(101) tetragonal NaNbO3 surface in P4/mbm by DFT (r2SCAN) => ionization energy 6.92 eV
MgGeAs2 in I-42d, (110) surface by r2SCAN+rVV10 => ionization energy 5.44 eV
titanium tin oxide (Ti3SnO8) in Cmmm, (100)-oriented surface by DFT (r2SCAN) => ionization energy 7.67 eV
titanium telluride (Ti5Te8) in C2/m, (11-1)-oriented surface by DFT (r2SCAN) => ionization energy 4.79 eV
(102) LaCuOSe surface in P4/nmm by DFT (r2SCAN) => ionization energy 3.65 eV
calcium zinc phosphide (CaZn2P2) in P-3m1, (10-11)-oriented surface by DFT (r2SCAN) => ionization energy 4.01 eV; vs experiment: CaZn2P2 (P-3m1): ionisation energy = 5 eV (powder, photoelectron yield spectroscopy)
(010) In5P3S3 surface in Cm by r2SCAN+rVV10 => ionization energy 6.08 eV